Calculated properties

When 9R-BaRuO₃ [R-3m, no. 166] is calculated with r²SCAN+D3, the volume is 13.7 Å³ per atom. As measured, it has a volume of 13.78 Å³/atom (diffraction).
We ran GGA-PBEsol on Ni2ZrAl [Fm-3m] and found that its volume is 13.9 Å³ per atom.